MACE-MPA-0 (machine-learned potential) gives Hf2NbVO8 (space group Cmm2) a K$_0$ of 190 GPa.

GGA-PBEsol gives Ga3BAs4 (space group R3m) (on the lattice of In3BAs4) a ⟨d$_{NN}$⟩ of 2.431 angstrom and a Ga-site bond length averaged over the 4 nearest neighbours of 2.563 angstrom.

GGA-PBEsol predicts that ScInAlN$_3$ (space group I4mm, tetragonal) has a lowest zone-center optical phonon frequency (negative if imaginary) of -92.81 cm-1.

GGA-PBEsol gives Pd$_3$As (space group I-4, tetragonal) (-2% biaxial strain in the (001) plane) a DOS near E$_F$ (about ±0.4 eV) of 0.422 states/eV per atom, a strain energy of 5.547 meV per atom and a mean biaxial stress (tension positive) of -3.042 GPa.

MACE-MPA-0 (machine-learned potential) predicts that tetragonal Cu$_2$HgI$_4$ (+2.4% biaxial strain in the (100) plane) has a volume per atom of 36 Å3/atom. Experiment gives unstrained Cu2HgI4 (I-42m) a volume of 32.45 Å³/atom (diffraction).

r²SCAN gives CaYAl8 (space group Cmmm) (+2.4% uniaxial strain along [010]) a DOS near E$_F$ (about ±0.2 eV) of 0.475 states/eV per atom.

GGA-PBEsol gives CsNaTa$_2$O$_6$ (space group P4/mmm, tetragonal) a volume per atom of 13 Å3/atom.

LDA predicts that ordered Ge$_{0.5}$Si$_{0.5}$O$_2$ (space group C2, monoclinic) (on the lattice of SnSiO4) (remark: doubtful) has a theoretical E$_{gap}$ of 4.0 eV.

PET-OMAD-S (machine-learned potential) predicts that TiSi (space group Cmmm, orthorhombic) (-1% uniaxial strain along [001]) has a lowest zone-center optical phonon frequency (negative if imaginary) of 188.6 cm-1.

GGA-PBE gives Cd$_3$Pr (space group R-3m, rhombohedral) (-1% biaxial strain in the (0001) plane) a maximum atom-resolved spin moment of 2.161 Bohr magnetons.

GGA-PBE gives Ga7AlSb8 (space group P-4m2) (remark: doubtful: the gap is so narrow that the bands may be inverted) an average electron effective mass of 0.01 mₑ.

GGA-PBEsol gives Fe$_3$CoMn$_3$ (space group Cm, monoclinic) (remark: doubtful) a DOS near E$_F$ (about ±0.2 eV) of 1.543 states/eV per atom.

optB86b-vdW predicts that SrZnOsO$_4$ (space group I4mm, tetragonal) (remark: doubtful: it includes the strain energy of another functional's geometry) has an enthalpy of formation of -1.5 eV/atom.

PET-OMat-S (machine-learned potential) predicts that ordered Sn$_{0.5}$Ge$_{0.25}$Si$_{0.25}$ (space group Pmm2, orthorhombic) has a lowest zone-center optical phonon frequency (negative if imaginary) of 57.62 cm-1.

GGA-PBE predicts that V$_2$WTiO$_8$ (space group Pm, monoclinic) has an a of 4.686 angstrom, a cell length b of 2.918 angstrom, a c of 9.389 angstrom, a density ρ of 5.971 g cm⁻³, a ⟨d$_{NN}$⟩ of 1.921 angstrom and a conventional-cell β of 91.02 deg.

GGA-PBE predicts that AgCuAu$_2$Sn$_2$ (space group Cmcm, orthorhombic) (+2.4% biaxial strain in the (001) plane) (remark: doubtful) has a strain energy of 6.610 meV per atom.